| Crystal | Symmetry | Case | Method | Remark | Result | measured |
|---|---|---|---|---|---|---|
| Ge2SiC | Pmm2 | +1% uniaxial strain along [010] | DFT (PBE) | - | softest optical mode frequency at q = 0 (negative if unstable) 128.8 cm^-1 | - |
| MnPd2Sb | Pm-3m | - | DFT (PBE) | - | net magnetic moment μ 1.1 μB per atom | MnPd2Sb (L2_1 Heusler, Fm-3m): saturation moment per atom 1.1 μB |
| LaAlO$_{3}$ | R3m | - | PBE+D3(BJ) | - | ΔE$_{f}$ -2.5 eV atom⁻¹ | La2Al2O6 (R-3c): formation enthalpy -3588 kJ/mol (298 K) |
| Zr$_{4}$Nb$_{2}$C$_{3}$N$_{3}$ | P3m1 | - | PET-OMat-S (machine-learned potential) | - | ΔE$_{f}$ -1.2 eV atom⁻¹ | - |
| Ga2PAs | P-4m2 | +2.25% shear strain between [110] and [001] | DFT (PBE) | - | calculated band gap 0.7 eV | unstrained Ga2PAs (alloy, F-43m): band gap 2.0 eV (300 K) |
| CaSnO$_{2}$ | P4mm | - | SevenNet-l3i5+D3(BJ) (machine-learned potential) | - | softest optical mode frequency at q = 0 (negative if unstable) 143.3 cm^-1 | - |
| Pd3Au3Sn2 | R3m | - | DFT (PBE) | - | mean atomic volume 18 Å³ per atom | - |
| MgZnPI | P3m1 | +1.6% biaxial strain in the (0001) plane | AM05 | - | softest optical mode frequency at q = 0 (negative if unstable) 54.99 cm^-1 | - |
| eta2-AlCu | C2/m | biaxial ε$_{∥}$ = +3%, (001) plane | DFT (r2SCAN) | - | cell parameter a 12.32 Å; unit cell dimension b 4.188 Å; unit-cell edge length c 6.858 Å; crystallographic density D$_{x}$ 5.274 g/cc; ⟨d$_{NN}$⟩ 2.462 Å; minimum first-shell distance around Al 2.411 Å | unstrained AlCu (η, C2/m): density 5.31 g/cm³ |
| Sc$_{3}$Ga$_{2}$AlN$_{6}$ | Cm | lattice parameters set to In$_{3}$Ga$_{2}$AlN$_{6}$ values | DFT (PBEsol) | - | calculated lowest direct band-gap energy E$_{dir}$ 2.604 eV | - |
| AuCu$_{3}$Sn$_{4}$ | Pmma | biaxial ε$_{∥}$ = -2%, (001) plane | DFT (r2SCAN) | - | average DOS within approximately ±0.4 eV of the Fermi level 0.316 states/eV per atom; strain energy per atom 6.901 meV per atom; average in-plane normal stress (+ tensile, − compressive) -2.373 GPa | - |
| Hf2SnSiO8 | I-4m2 | +4.5% biaxial strain in the (100) plane, other dimensions held | DFT (r2SCAN) | - | strain energy per atom 64.61 meV per atom; average in-plane normal stress (+ tensile, − compressive) 17.10 GPa | - |
| YInN2 | I4/mmm | - | SevenNet-0 (machine-learned potential) | - | ΔE$_{f}$ -0.8 eV atom⁻¹ | - |
| V3CN2 | R32 | - | MACE-MPA-0 (machine-learned potential) | - | mean atomic volume 9 Å³ per atom | - |
| InVSe$_{4}$ | Pmn2$_{1}$ | biaxial ε$_{∥}$ = +0.8%, (001) plane | PBE+D3(BJ) | - | mean atomic volume 22 Å³ per atom | - |
| Cd2SSe | P3m1 | +1% uniaxial strain along [0001] | Stillinger-Weber (force field) | - | strain energy per atom 0.799 meV per atom; σ$_{uniaxial}$ (tensile > 0) 0.979 GPa | - |
| Ge$_{4}$SSe$_{2}$Te | Cm | - | PET-OMat-S (machine-learned potential) | - | shear modulus (VRH average) 18.56 GPa; Hill-averaged Young's modulus 46.67 GPa; Voigt-Reuss-Hill Poisson ratio ν$_{VRH}$ 0.257; polycrystalline longitudinal elastic wave velocity v$_{l}$ 3.320 km s⁻¹; isotropic aggregate V$_{S}$ 1.898 km s⁻¹; elastic-constant Debye temperature T$_{D}$ 216.2 K | - |
| LiZnAuSn | F-43m | at p = 6 GPa | DFT (PBEsol) | - | mean atomic volume 16 Å³ per atom | - |
| Pt2IrNiSi4 | Pm | -1.5% uniaxial strain along [001] | PET-MAD-S 1.6 (machine-learned potential) | - | mean atomic volume 14 Å³ per atom | - |
| Mg2SiGeO6 | Cm | +2.25% shear strain between [010] and [100] | DFT (PBEsol) | - | ⟨d$_{NN}$⟩ 1.815 Å; minimum first-shell distance around Si 1.634 Å; first-shell Si bond distance (max.) 1.634 Å | - |
| MnCoPt$_{3}$Ni$_{3}$ | P-4m2 | - | DFT (r2SCAN) | doubtful: it includes the strain energy of another functional's geometry | ΔE$_{f}$ -0.2 eV atom⁻¹ | - |
| TaVSe$_{2}$ | R-3m | - | SevenNet-l3i5 (machine-learned potential) | doubtful: it relaxed to a cell whose proportions differ from the given one's by over 8% | elastic constant C$_{44}$ 48.64 GPa; Voigt-Reuss-Hill Poisson ratio ν$_{VRH}$ 0.275; polycrystalline longitudinal elastic wave velocity v$_{l}$ 4.017 km s⁻¹; isotropic aggregate V$_{S}$ 2.239 km s⁻¹; elastic-constant Debye temperature T$_{D}$ 290.5 K | - |
| CsCuCl$_{2}$ | Cmcm | - | rSCAN | - | calculated lowest direct band-gap energy E$_{dir}$ 2.276 eV | - |
| TiNb3O8 | Immm | at 8 GPa | DFT (r2SCAN) | - | mean atomic volume 11 Å³ per atom | - |